First-principles data

Formula; Space group; System; Theory; Remark; ω_max(Γ) [cm-1]; measured
CaZrHf2O7; C2; -; DFT-r2SCAN; without LO-TO splitting; 847; -
In2Ni3W; #123; -; SevenNet-0 (machine-learned potential); "doubtful: it relaxed to a cell whose proportions differ from the given one's by over 8%; without LO-TO splitting"; 195; -
AlAs4NSb4; #82; -; DFT-PBEsol; without LO-TO splitting; 381; -
Cd3Hg2S8Zn3; #156; -; PET-MAD-S 1.6+D3(BJ) (machine-learned potential); without LO-TO splitting; 340; -
Ca2Ti3O8; C2/m; at 15 GPa; DFT-PBEsol; without LO-TO splitting; 745; -
Ga2IrSc; #63; +1.5% uniaxial deformation along [010]; PET-OMat-S (machine-learned potential); without LO-TO splitting; 223; -
Be2Li3NaS4; #8; -; DFT-r2SCAN; without LO-TO splitting; 597; -
NbCuZn; P-6m2; on the lattice of NbIrZn; DFT-r2SCAN; without LO-TO splitting; 226; -
H2LaO2Y; #115; -; DFT-PBEsol; without LO-TO splitting; 1123; -
N2ScY; #59; -; DFT-PBEsol; without LO-TO splitting; 575; -
AuIrTa; #44; -; SevenNet-0 (machine-learned potential); "doubtful: it relaxed to a cell whose proportions differ from the given one's by over 8%; without LO-TO splitting"; 153; -
L12 Rh3Ta; -; -1.2% uniaxial deformation along [001]; PET-OMAD-S (machine-learned potential); without LO-TO splitting; 228; -
α-AuF6O2; -; under 1 GPa pressure; r2SCAN+D3(BJ); without LO-TO splitting; 1819; -
HfMgN4TiZn; #10; biaxial ε_∥ = +2.4%, (001) plane; DFT-r2SCAN; without LO-TO splitting; 677; -
Sr2Y2AgAuSe6; Amm2; -; DFT-HSE06; without LO-TO splitting; 192; -
CsNaO6Ta2; #225; -; MACE-MPA-0+D3(BJ) (machine-learned potential); without LO-TO splitting; 852; -
CGeNbTi; #164; -; DFT-PBEsol; without LO-TO splitting; 665; -
Ag3BaGe; #107; -; DFT-r2SCAN; without LO-TO splitting; 186; -
Zr2CrAu; Fm-3m; -; HSE12s; "doubtful: a missing or small moment may come from starting with too little spin, or none; without LO-TO splitting"; 196; -
rhombohedral perovskite AlLaO3; -; +1.6% uniaxial deformation along [0001]; DFT-PBEsol; without LO-TO splitting; 743; -
CaGa3LiRu; #160; biaxial ε_∥ = +1.5%, (0001) plane; DFT-HSE06; without LO-TO splitting; 369; -
BaO8S2Sr; #148; -; MACE-MPA-0+D3(BJ) (machine-learned potential); without LO-TO splitting; 1080; -
α-O2Te; #92; (110) plane strained biaxially by -3%, remaining dimensions unchanged; DFT-r2SCAN; without LO-TO splitting; 778; unstrained O2Te (P43212): highest zone-centre phonon = 786 cm⁻¹ (single crystal, 85 K, Raman scattering)
Zn6S3Se2Te; P3m1; +0.75% biaxial strain in the (0001) plane; DFT-HSE06; without LO-TO splitting; 328; -